Simulation summary

BaRhH8 (space group Fm-3m)
functional: r²SCAN
average volume per atom: 8.9 Å³/atom

Sr2Ag3Ge5 (space group P-4m2, #115)
functional: r²SCAN
average volume per atom: 21.8 Å³/atom

cadmium cyanamide (CdCN2) (space group R-3m, #166)
functional: r2SCAN+D4
average volume per atom: 13.1 Å³/atom
experiment: volume = 13.10 Å³/atom (diffraction)

LiMgIn2 (space group I4/mmm, #139)
functional: r²SCAN
average volume per atom: 21.4 Å³/atom

Ti3Sn2C2 (space group P-3m1)
functional: r²SCAN
average volume per atom: 15.0 Å³/atom

ordered InGe0.5Si0.5O3 (space group C2, #5)
functional: HSE06
average volume per atom: 13.4 Å³/atom

NaRaNiGe (space group Cmcm, #63)
functional: r²SCAN
average volume per atom: 33.5 Å³/atom

NaTlRe2O8 (space group R-3, #148)
functional: r2SCAN+rVV10
average volume per atom: 15.9 Å³/atom